Calculated properties

PET-OMat-S (machine-learned potential) run on LiMgPdSn in P-42m finished: atomic volume = 17.5 A^3/atom [expt.: LiMgPdSn (F-43m): volume = 16.54 Å³/atom (diffraction)]
rigid-ion Morse (force field) run on GeO2 in P6_3/mmc finished: atomic volume = 20.8 A^3/atom [expt.: GeO2 (P42/mnm): volume = 9.20 Å³/atom (diffraction)]
r2SCAN run on Sb3N5 in C2/c finished: atomic volume = 17.2 A^3/atom
SOGGA run on LaCrC2 in Amm2, spins 120° spiral finished: atomic volume = 13.9 A^3/atom